WCo3PtNi3 (space group P-4m2), +2% uniaxial strain along [110] by r2SCAN -> a-axis length 3.689 Å, lattice parameter c 7.034 Å, ρ 12.69 g/cm3, average nearest-neighbor distance ⟨dNN⟩ 2.536 Å, minimum first-shell coordination distance d_min of W 2.523 Å, maximum distance from W to its first-shell neighbors 2.633 Å
monoclinic Pt3NiGe2Si2 (space group Pm) by PBEsol -> a-axis length 5.575 Å, cell length b 3.570 Å, lattice parameter c 5.942 Å, ρ 11.87 g/cm3, average nearest-neighbor distance ⟨dNN⟩ 2.411 Å, β angle of the conventional unit cell 90.37 °
Magnéli phase V5O9 by PBEsol -> a-axis length 5.440 Å, cell length b 6.977 Å, lattice parameter c 8.299 Å, ρ 4.825 g/cm3, average nearest-neighbor distance ⟨dNN⟩ 1.869 Å, minimum first-shell coordination distance d_min of V 1.792 Å [measured: a = 5.47 Å (four-circle X-ray diffraction, on the paper's own axes)]
SiZrO4 (space group I-4m2) by PBE -> a-axis length 3.753 Å, lattice parameter c 9.958 Å, ρ 4.340 g/cm3, average nearest-neighbor distance ⟨dNN⟩ 1.845 Å, minimum first-shell coordination distance d_min of O 1.752 Å, maximum distance from O to its first-shell neighbors 1.899 Å [measured: SiZrO4 (zircon, I41/amd): density = 4.56 g/cm³ (theoretical density)]
rhombohedral CaTi4S8 (space group R-3m), uniaxial [11-20] strain of -1% by PBE -> a-axis length 6.851 Å, lattice parameter c 20.46 Å, ρ 2.941 g/cm3, average nearest-neighbor distance ⟨dNN⟩ 2.458 Å, minimum first-shell coordination distance d_min of Ca 2.793 Å, maximum distance from Ca to its first-shell neighbors 2.795 Å
cubic CaSO4 (space group F-43m) by PBE -> a-axis length 8.525 Å, ρ 1.459 g/cm3, average nearest-neighbor distance ⟨dNN⟩ 1.604 Å, minimum first-shell coordination distance d_min of O 1.483 Å, maximum distance from O to its first-shell neighbors 1.483 Å [measured: CaSO4 (Cmcm): density = 3 g/cm³ (298 K)]
tetragonal SrCaPbTiO6 (space group I-4) by PBEsol -> a-axis length 5.590 Å, lattice parameter c 8.166 Å, ρ 6.232 g/cm3, average nearest-neighbor distance ⟨dNN⟩ 2.078 Å, minimum first-shell coordination distance d_min of Ti 1.945 Å, maximum distance from Ti to its first-shell neighbors 1.953 Å
NiCu (space group P-6m2) by PBE -> a-axis length 2.509 Å, lattice parameter c 4.168 Å, ρ 8.932 g/cm3, average nearest-neighbor distance ⟨dNN⟩ 2.509 Å, shortest interatomic distance involving Ni 2.509 Å
Cu2Sb-type MnAlGe, uniaxial [001] strain of -3% by PBEsol -> a-axis length 3.880 Å, lattice parameter c 5.654 Å, ρ 6.029 g/cm3, average nearest-neighbor distance ⟨dNN⟩ 2.472 Å, minimum first-shell coordination distance d_min of Al 2.470 Å, maximum distance from Al to its first-shell neighbors 2.746 Å [measured: unstrained MnAlGe (Cu2Sb type, P4/nmm): a = 3.914, c = 5.933 Å; unstrained MnAlGe (tetragonal, P4/nmm): density = 5.65 g/cm³]
cubic AgCu2In (space group F-43m) by PBEsol -> a-axis length 6.234 Å, ρ 9.592 g/cm3, average nearest-neighbor distance ⟨dNN⟩ 2.699 Å
orthorhombic TaWO5 (space group Amm2), +4.5% isotropic strain within the (100) plane by PBEsol -> a-axis length 3.788 Å, cell length b 3.991 Å, lattice parameter c 13.51 Å, ρ 7.232 g/cm3, average nearest-neighbor distance ⟨dNN⟩ 1.929 Å, minimum first-shell coordination distance d_min of O 1.843 Å
Ag3Sb (space group Pmm2), +2% biaxial strain in the (100) plane by r2SCAN -> a-axis length 3.121 Å, cell length b 4.806 Å, lattice parameter c 5.345 Å, ρ 9.225 g/cm3, average nearest-neighbor distance ⟨dNN⟩ 2.947 Å, minimum first-shell coordination distance d_min of Ag 2.926 Å [measured: Ag3Sb (Pmm2): a = 2.979, b = 4.813, c = 5.215 Å (diffraction, on the paper's own axes); unstrained Ag3Sb (dyscrasite, Pmm2): density = 9.74 g/cm³]
trigonal ordered In0.5Ga0.5FeO3 (space group P-3m1), magnetic ordering: ferromagnetic by PBEsol -> a-axis length 3.210 Å, lattice parameter c 11.76 Å, ρ 6.208 g/cm3, average nearest-neighbor distance ⟨dNN⟩ 1.935 Å
tetragonal TaVSe5 (space group I4mm) by PBE -> a-axis length 6.665 Å, lattice parameter c 11.91 Å, ρ 3.933 g/cm3, average nearest-neighbor distance ⟨dNN⟩ 2.375 Å, minimum first-shell coordination distance d_min of V 2.345 Å, maximum distance from V to its first-shell neighbors 2.391 Å
monoclinic SnPtS2Se2 (space group Pm), uniaxial [010] strain of +1.2% by PBE+D3(BJ) -> a-axis length 6.400 Å, cell length b 3.753 Å, lattice parameter c 10.70 Å, ρ 6.923 g/cm3, average nearest-neighbor distance ⟨dNN⟩ 2.539 Å, minimum first-shell coordination distance d_min of S 2.431 Å
cubic ScAuGe (space group F-43m) by PBE -> a-axis length 6.285 Å, ρ 8.416 g/cm3, average nearest-neighbor distance ⟨dNN⟩ 2.721 Å